DFT results

| crystal | symmetry | system | method | result | measured |
|---|---|---|---|---|---|
| A15 Ti$_{3}$Ir | Pm-3n | - | rev-vdW-DF2 | cell volume per atom 15.4 Å3/atom | volume = 15.64 Å³/atom (diffraction) |
| Na$_{2}$CdGe$_{2}$Se$_{6}$ | Cc | r2SCAN+rVV10 optimized structure | G₀W₀@PBE | calculated minimum direct band gap 2.70 eV | - |
| Mg3Al2Si3O12 | Ia-3d | - | rVV10 | bulk modulus K 160 GPa | bulk modulus = 173 GPa (pyrope garnet, adiabatic) |
| Li$_{2}$EuGeS$_{4}$ | I-42m | geometry: r2SCAN | LC-ωPBE | calculated band gap E$_{g}$ 7.16 eV | band gap = 2.54 eV |